Computed values

Task: estimate the r²SCAN result for NaTeF5 (Pnma, no. 62).
Answer: volume 15.1 Å³ per atom
As measured, it has a volume of 15.44 Å³/atom (diffraction).